Simulation summary

[WC] intermetallic ZrRhCuIn [F-43m, No. 216]: mean atomic volume = 16.5 Å³ per atom
[PBEsol+SOC] intermetallic Cu3Ga [Fm-3m, No. 225]: mean atomic volume = 12.0 Å³ per atom
[r²SCAN+D3(BJ)] Sn2TeSe6 [P-31m, No. 162]: computed smallest direct gap = 1.337 eV
[rev-vdW-DF2] WMoSTe3 [P3m1, No. 156]: mean atomic volume = 23.4 Å³ per atom
[DFT (PBEsol)] Bi2O2ClBr, sheet, -1% biaxial strain in its plane: softest optical mode frequency at q = 0 (negative if unstable) = 71.40 cm^-1
[PBEsol+SOC] BaSrCo4O8 (barium strontium cobalt oxide) [P-3, No. 147], +1.5% strain applied along the [0001] axis: net magnetization = 0.00 μ_B/atom
[vdW-DF-C09] Zr3S3Se2Te [P3m1], +1.6% biaxial strain in the (0001) plane: density of states N(E) averaged over approximately E_F ± 0.2 eV = 0.227 states/eV per atom
[hybrid DFT (HSE06)] NiSe2 (nickel selenide) [P6_3/mmc, No. 194]: density of states N(E) averaged over approximately E_F ± 0.2 eV = 0.376 states/eV per atom
[PET-MAD-S 1.6+D3(BJ) (machine-learned potential)] AgC2N3 [Cmcm]: mean atomic volume = 13.6 Å³ per atom [measured: AgC2N3 (Pnma): volume = 14.53 Å³/atom (diffraction)]
[hybrid DFT (HSE06)] VSTe [I2_12_12_1, No. 24]: net magnetization = 0.33 μ_B/atom
[DFT (PBEsol)] K4Na2SbBi [P-6m2, No. 187], -3.6% strain applied along the [1-100] axis: mean atomic volume = 36.8 Å³ per atom
[r²SCAN+D3(BJ)] C5H8Cl8Nb2O5 [P2_1/c, No. 14]: K_0 = 10 GPa
[sX-LDA] MnFe2MgN (manganese iron magnesium nitride) [P4/mmm, No. 123], biaxially strained by -1% in the (001) plane: net magnetization = 2.03 μ_B/atom
[PET-OMat-S (machine-learned potential)] Hf4TiSSe9 [P3m1] (remark: doubtful: it includes the strain energy of another functional's geometry): formation enthalpy = -1.29 eV per atom
[DFT (r2SCAN)] Hg8Se3Te5 [P3m1, No. 156]: mean atomic volume = 33.4 Å³ per atom
[RPA@r²SCAN] intermetallic TiRu2Ni [P4/mmm, No. 123]: formation enthalpy = -0.27 eV per atom